First-principles data

| crystal | space group | system | theory | E_form [eV atom⁻¹] | experiment |
|---|---|---|---|---|---|
| LaPd3Se4 | Pm-3n | - | r2SCAN+rVV10 | -1.0 | - |
| LiZr16As15 | Im-3m | - | r²SCAN | -1.2 | - |
| As4Se4 | P2_1/c | - | HSE06+D3 | -0.1 | formation enthalpy -154 kJ/mol (monoclinic, 298.15 K) |
| Zr6C5O | C2/m | - | r²SCAN | -1.4 | - |
| Sr4Ag3In | Pmm2 | - | r²SCAN | -0.3 | - |
| La3Ni4Ga7 | C2/m | - | r2SCAN+rVV10 | -0.6 | - |
| Co3Ga2Ge2 | R-3m | - | r2SCAN+rVV10 | -0.1 | - |
| CaIrO3-type MgSiO3 | - | - | r²SCAN | -2.8 | MgSiO3 (Pbca): formation enthalpy -1546 kJ/mol (298 K) |
| MnCd12As23 | P1 | - | r2SCAN+rVV10 | -0.1 | - |
| Mg26ZnSe27 | Fm-3m | - | B3LYP | -1.4 | - |
| MgAsSe3 | C2/m | - | r2SCAN+rVV10 | -0.6 | - |
| Cr3C2 | Cmcm | spin polarisation off | r2SCAN+rVV10 | 0.0 | Cr3C2 (Pnma): formation enthalpy -81.1 kJ/mol (298 K, adiabatic oxygen combustion calorimetry) |
| Sc6GaSi2 | Immm | - | r²SCAN | -0.6 | - |
| CeCo3B2 | P6/mmm | - | r²SCAN | -0.4 | - |
| BaLu2Se4 | Pnma | - | r²SCAN | -2.2 | - |
| C40 CrSi2 | P6_222 | - | r2SCANh | -0.1 | formation enthalpy -80 kJ/mol (298 K) |
| Bi2O2(SO3) | Pc | - | r2SCAN+rVV10 | -1.4 | - |
| Cu3PTe4 | I-42m | - | r2SCAN+rVV10 | 0.0 | - |
| La4PbSb2 | I-42d | - | r2SCAN+rVV10 | -1.2 | - |
| SrCu2GeS4 | I-42m | - | HSE06+D3 | -0.9 | - |
| Ba2AuBi | Fm-3m | - | r²SCAN | -1.0 | - |
| NiZn4 | I4/m | - | r²SCAN | -0.1 | - |
| KCu3O4 | Cmmm | - | r²SCAN | -0.9 | - |
| SrAg2Al5 | Immm | - | r²SCAN | -0.2 | - |
| Hf2CuGe2 | P4/mbm | - | r²SCAN | -0.5 | - |
| Y5Ir3 | P63/mcm | - | r²SCAN | -0.8 | - |
| CaCdW2O8 | I-4 | - | HSE | -2.3 | - |
| CuAlP2S6 | C2 | - | r2SCAN+rVV10 | -0.5 | - |
| CaY2S4 | Pnma | - | r²SCAN | -2.4 | - |
| CaCN2 | R-3m | - | r2SCAN+rVV10 | -1.1 | formation enthalpy -352 kJ/mol (298 K) |
| NiS2O6F2 | P-3 | - | r2SCAN+U | -1.7 | - |
| P4O6 | Fd-3m | spin polarisation off | r²SCAN | -1.6 | P4O6 (P21/m): formation enthalpy -1640.1 kJ/mol (derived using P4O10 formation enthalpy of -2983.1 kJ/mol) |